* AlPtCo2 (space group Pmmm, #47): r2SCAN+rVV10 density of states N(E) averaged over approximately E_F ± 0.2 eV 0.760 states/eV per atom, ⟨v_F⟩ 2.843 10⁵ m/s, spin polarisation near the Fermi level -61.09 %, maximum local spin moment 1.603 μB
* rock-salt BaS (space group Fm-3m), +2% uniaxial strain along [001]: GGA-PBEsol theoretical VBM–CBM gap 2.02 eV [experiment: unstrained BaS (Fm-3m): band gap 3.81 eV (an indirect gap, at an unstated temperature)]
* CoRh (space group P-6m2, #187): WC net magnetization 0.95 μB per atom
* Nb2SrBa3O9 (space group P6_3/mmc, #194), -2.25% (0001) biaxial strain: GGA-PBE V/N 16.6 Å3/atom [experiment: unstrained Nb2SrBa3O9 (P63/mmc): volume 16.33 Å³/atom (diffraction)]
* Pb2AlBiO6 (space group Fm-3m): GGA-PBE (remark: doubtful: it includes the strain energy of another functional's geometry) enthalpy of formation -1.32 eV atom⁻¹
* V3Se4 (space group C2/m, #12): GGA-PBEsol unit cell dimension a 13.07 angstrom, lattice parameter b 3.342 angstrom, lattice parameter c 6.093 angstrom, density 6.484 g/cm3, mean nearest-neighbour (NN) spacing 2.462 angstrom, ∠(a, c) of the conventional cell 115.6 degrees [experiment: a = 13.247, b = 3.463, c = 6.204 Å (single crystal, single-crystal structure refinement, on the paper's own axes)]
* HfN (space group P6_3/mmc, #194): GGA-PBE (remark: doubtful: the k-mesh, or the interpolation on it, may be too coarse) ⟨v_F⟩ 4.839 10⁵ m/s
* Be5Zn (space group P6/mmm): vdW-DF-cx enthalpy of formation 0.13 eV atom⁻¹
* rutile HfO2 (space group P42/mnm): LDA effective mass of electrons 0.72 m_e
* ZnO (space group F-43m, #216), +3% (111) biaxial strain: GGA-PBEsol hole effective mass (harmonic mean over directions) 0.321 m_e, total energy per atom referenced to zero strain 15.53 meV per atom, average in-plane stress (tensile positive) 7.081 GPa [experiment: unstrained ZnO (wurtzite, P63mc): hole mass 0.59 m_e]
* AlInSe3 (space group C2/m, #12), +4.5% [100] uniaxial strain: GGA-PBEsol unit cell dimension a 17.07 angstrom, lattice parameter b 3.878 angstrom, lattice parameter c 7.540 angstrom, density 5.179 g/cm3, mean nearest-neighbour (NN) spacing 2.556 angstrom, smallest first-neighbour distance of indium 2.549 angstrom
* Li2Rb2AsBr (space group R3m, #160): GGA-PBEsol V/N 36.6 Å3/atom
* Hg3Pb2S5 (space group I-4m2, #119), (001) biaxial strain, ε_∥ = -3%, ε_⊥ = 0: PET-OMat-S (machine-learned potential) total energy per atom referenced to zero strain 15.42 meV per atom, average in-plane stress (tensile positive) -2.874 GPa
* ZnNiZr6 (space group Pm-3, #200): PET-OMat-S (machine-learned potential) bulk elastic modulus 94 GPa
* Ta2O5 (space group Pmmn, #59), (100) biaxial strain, ε_∥ = +2%, ε_⊥ = 0: GGA-PBE total energy per atom referenced to zero strain 13.48 meV per atom, average in-plane stress (tensile positive) 7.428 GPa
* SnCdCa (space group P-62m, #189), [11-20], [1-100] shear strain component = +2.25%: PET-MAD-S 1.6 (machine-learned potential) total energy per atom referenced to zero strain 1.110 meV per atom, shearing stress (τ) 0.629 GPa
* hexagonal Co2Ge: r²SCAN density 9.441 g/cm3, mean nearest-neighbour (NN) spacing 2.347 angstrom, unit cell dimension a 3.957 angstrom, lattice parameter c 4.942 angstrom, avg. 1NN shell distance (Co site) 2.539 angstrom [experiment: density 8.91 g/cm³ (hexagonal, theoretical), a = 3.917, c = 5.045 Å (NiAs type)]
* ZnCd2Te3 (space group Imm2, #44), +1.5% [001] uniaxial strain: bond-order (force field) total energy per atom referenced to zero strain 0.824 meV per atom, longitudinal stress in uniaxial tension (+) or compression (−) 0.561 GPa
* ZnCdSb4 (space group F222, #22): r²SCAN bulk elastic modulus 36 GPa
* YTiO3 (space group P3m1, #156): GGA-PBE unit cell dimension a 3.482 angstrom, lattice parameter c 5.771 angstrom, density 5.062 g/cm3, mean nearest-neighbour (NN) spacing 2.128 angstrom, smallest first-neighbour distance of oxygen 2.024 angstrom, d_max from O to its first coordination shell 2.941 angstrom
* HgO (space group F-43m): LDA enthalpy of formation -0.41 eV atom⁻¹ [experiment: HgO (red, Pnma): formation enthalpy -90.79 kJ/mol, or -0.4705 eV/atom (single crystal, 298.15 K)]
* 3C-SiC (space group F-43m), -2.4% uniaxial strain along [001]: GFN1-xTB (tight binding) hole effective mass (harmonic mean over directions) 0.832 m_e, total energy per atom referenced to zero strain 4.944 meV per atom, longitudinal stress in uniaxial tension (+) or compression (−) -5.752 GPa [experiment: unstrained SiC (3C, F-43m): hole mass 0.45 m_e]
* TiSSe (space group P6_3mc, #186): PBE+D3(BJ) V/N 19.7 Å3/atom
* cubic perovskite AlYO3: GGA-PBEsol effective mass of electrons 0.46 m_e